{"formula": "tetragonal NbZrPb2O6", "sg": "I4mm, tetragonal", "xc": "vdW-DF-cx", "formation enthalpy [eV/atom]": -2.51}
{"formula": "corundum divanadium trioxide", "case": "uniaxial strain ε = -1.2% along [0001]", "xc": "PBEsol", "average volume per atom [Å^3/atom]": 9.3, "lab value": "unstrained V2O3 (R-3c): volume = 9.88 Å³/atom (diffraction)"}
{"formula": "trigonal Ge2SbInTe5", "sg": "P3m1, trigonal", "case": "+2.4% (0001) biaxial strain", "xc": "PBEsol", "electronic density of states near the Fermi level (within about 0.4 eV) [states/eV per atom]": 0.259}
{"formula": "monoclinic Al3Cu3Ni2", "sg": "C2/m, monoclinic", "case": "+3% (010) biaxial strain", "xc": "PBEsol", "average volume per atom [Å^3/atom]": 12.7}
{"formula": "cubic ordered Sn0.5Ge0.5", "sg": "F-43m, cubic", "xc": "PBE", "remark": "without LO-TO splitting", "maximum zone-center phonon frequency (no LO-TO splitting) [cm⁻¹]": 219}
{"formula": "CuZn2GaSe4", "sg": "I-42m", "case": "on the lattice of CuCd2GaSe4", "xc": "PBE", "computed bandgap [eV]": 0.00}
{"formula": "CuPt-ordered Ga0.5Al0.5As", "sg": "R3m, rhombohedral", "case": "+2.4% (0001) biaxial strain", "xc": "SCAN", "strain energy per atom [meV atom⁻¹]": 13.37, "⟨σ_∥⟩ (tension positive) [GPa]": 3.805}
{"formula": "tetragonal Al2CuNi", "sg": "P4/mmm, tetragonal", "case": "+1% (100) biaxial strain", "xc": "PBEsol", "computed bandgap [eV]": 0.00}
{"formula": "monoclinic Mo4S3Se4Te", "sg": "Pm, monoclinic", "xc": "PET-OMAD-S+D3(BJ) (machine-learned potential)", "formation enthalpy [eV/atom]": -0.78}
{"formula": "cubic magnesium hafnate", "sg": "Pm-3m, cubic", "xc": "AM05", "remark": "without LO-TO splitting", "maximum zone-center phonon frequency (no LO-TO splitting) [cm⁻¹]": 665}
{"formula": "monoclinic nickel tungsten oxide", "sg": "P2/c, monoclinic", "case": "+1.5% (001) biaxial strain", "xc": "r²SCAN", "maximum spin magnetic moment on a single atom [μB]": 1.676, "strain energy per atom [meV atom⁻¹]": 4.036, "⟨σ_∥⟩ (tension positive) [GPa]": 4.246, "lab value": "NiWO4 (P2/c): ordered moment = 2.25 μB (for Ni, by neutron diffraction, on a single crystal)"}
{"formula": "zinc blende beryllium monoxide", "case": "+0.8% (111) biaxial strain", "xc": "PBE", "average volume per atom [Å^3/atom]": 7.1, "lab value": "unstrained BeO (P63mc): volume = 6.90 Å³/atom (diffraction)"}
{"formula": "KEuAg2As2", "sg": "P-3m1", "xc": "PET-OMat-S (machine-learned potential)", "elastic stiffness constant C44 [GPa]": 14.13}
{"formula": "monoclinic HCrO2", "sg": "Pm, monoclinic", "case": "uniaxial strain ε = +1.2% along [001]", "xc": "SevenNet-l3i5 (machine-learned potential)", "remark": "doubtful", "strain energy per atom [meV atom⁻¹]": 0.503, "σ_uniaxial (tensile > 0) [GPa]": 1.521}
{"formula": "tetragonal Hf3Sr2BaO9", "sg": "P4/mmm, tetragonal", "xc": "PBEsol", "remark": "doubtful", "orientationally averaged effective hole mass (harmonic average) [m0]": 1.242}
{"formula": "monoclinic PtPdGeSi", "sg": "Pm, monoclinic", "case": "constrained to the PdNiGeSi lattice", "xc": "PBE", "electronic density of states near the Fermi level (within about 0.2 eV) [states/eV per atom]": 0.258}